At the DFT (LDA) level, a two-dimensional structure of MnPtSeS₃ (remark: doubtful: it includes the strain energy of another functional's geometry) shows a formation enthalpy of -0.39 eV atom⁻¹.
At the DFT-PBEsol level, monoclinic ZrTiSiGe (P2₁/m, no. 11) shows a formation enthalpy of -0.84 eV atom⁻¹.
According to PBEsol+D3(BJ), tetragonal BaCaH₄Ge₂O₈ (I-4, no. 82) (remark: doubtful: it includes the strain energy of another functional's geometry) has a formation enthalpy of -1.93 eV atom⁻¹.
At the DFT-PBE level, a sheet of Mo3Se5S shows a formation enthalpy of -0.72 eV atom⁻¹.
According to DFT-PBEsol, monoclinic In₂Ga₂P₃Bi (Cm, no. 8) has a formation enthalpy of -0.13 eV atom⁻¹.
According to DFT-PBE, monoclinic Pt₂GeSi (P2₁/m, no. 11) (remark: doubtful: it includes the strain energy of another functional's geometry) has a formation enthalpy of -0.54 eV atom⁻¹.
According to DFT-r2SCAN, a two-dimensional structure of Nb₃S₃TeSe₂ has a formation enthalpy of -1.00 eV atom⁻¹.
According to DFT-PBEsol, monoclinic GaAlAs₂ (Cm, no. 8) has a formation enthalpy of -0.36 eV atom⁻¹.
According to rVV10, GeBiSbTe4 (R3m) has a formation enthalpy of -0.15 eV atom⁻¹.
According to DFT-r2SCAN, monoclinic GeSi₃C (Cm, no. 8) (remark: doubtful: it includes the strain energy of another functional's geometry) has a formation enthalpy of 0.24 eV atom⁻¹.
According to vdW-DF-cx, rhombohedral TaNb₃C₄ (R-3m, no. 166) (remark: doubtful: it includes the strain energy of another functional's geometry) has a formation enthalpy of -0.71 eV atom⁻¹.
According to SCAN, trigonal MgCdSe₂ (P3m1, no. 156) (remark: doubtful: it includes the strain energy of another functional's geometry) has a formation enthalpy of -1.06 eV atom⁻¹.
According to DFT-PBE, YNbO4 (P2/c) has a formation enthalpy of -3.21 eV atom⁻¹.
According to MACE-MPA-0 (machine-learned potential), monoclinic ZrSnSe₂S₂ (P2/m, no. 10) (remark: doubtful: it includes the strain energy of another functional's geometry) has a formation enthalpy of -0.85 eV atom⁻¹.
At the DFT-PBE level, tetragonal lutetium nickel borocarbide (I4/mmm, no. 139) shows a formation enthalpy of -0.51 eV atom⁻¹.
According to DFT (LDA), trigonal In₉Ga₃Se₉TeS₂ (P31m, no. 157) (remark: doubtful: it includes the strain energy of another functional's geometry) has a formation enthalpy of -0.51 eV atom⁻¹.
According to DFT-PBEsol, orthorhombic In₂Ga (Fmmm, no. 69) has a formation enthalpy of 0.03 eV atom⁻¹.
At the DFT (LDA) level, rutile VO2 (P42/mnm) shows a formation enthalpy of -2.77 eV atom⁻¹. In the lab, VO2 (P42/mnm) shows a formation enthalpy of -713 kJ/mol (tetragonal).
According to optB88-vdW, monoclinic Rb₂KNaS₆ (Cm, no. 8) has a formation enthalpy of -1.10 eV atom⁻¹.
According to DFT (LDA), MgTa2O6 (P42/mnm) (remark: doubtful: it includes the strain energy of another functional's geometry) has a formation enthalpy of -3.25 eV atom⁻¹.
At the DFT-PBE level, monoclinic In₂Ga₃AlP₆ (C2, no. 5) shows a formation enthalpy of -0.38 eV atom⁻¹.
According to PET-OMat-S (machine-learned potential), CoTa3S6 (P6322) has a formation enthalpy of -0.99 eV atom⁻¹.
According to PBE+D3(BJ), hexagonal bismuth telluride chloride (P6₃mc, no. 186) has a formation enthalpy of -0.64 eV atom⁻¹. Measurements on it find a formation enthalpy of -165 kJ/mol (give or take 0.023, at 298 K, from vapour pressures).
According to r2SCAN+rVV10, LaOH (P4/nmm) (remark: doubtful: it includes the strain energy of another functional's geometry) has a formation enthalpy of -2.48 eV atom⁻¹.
At the DFT-PBE level, NiAgIn3 (P3m1) shows a formation enthalpy of -0.05 eV atom⁻¹.
According to PBE+D3(BJ), monoclinic H₁₆AsP₃F₄ (Cm, no. 8) has a formation enthalpy of -0.48 eV atom⁻¹.
At the PBE+D4 level, rhombohedral calcium magnesium metasilicate (R-3, no. 148) (remark: doubtful: it includes the strain energy of another functional's geometry) shows a formation enthalpy of -2.89 eV atom⁻¹. When CaMgSi2O6 (diopside, C2/c) is measured, the formation enthalpy is -765.4 kcal/mol (298 K).
At the PET-OMat-S+D3(BJ) (machine-learned potential) level, TiBrCl (P4/nmm) shows a formation enthalpy of -1.20 eV atom⁻¹.
According to optB88-vdW, HfSeTe (P3m1) (remark: doubtful: it includes the strain energy of another functional's geometry) has a formation enthalpy of -1.16 eV atom⁻¹.
At the DFT-PBEsol level, cubic Ba₆N₂BiAs (Fm-3m, no. 225) shows a formation enthalpy of -0.83 eV atom⁻¹.
According to DFT-PBE, tetragonal In₃GaTe₄ (I422, no. 97) has a formation enthalpy of -0.25 eV atom⁻¹.
According to DFT-PBE, tetragonal YGe₂TaO₈ (I-4m2, no. 119) has a formation enthalpy of -2.37 eV atom⁻¹.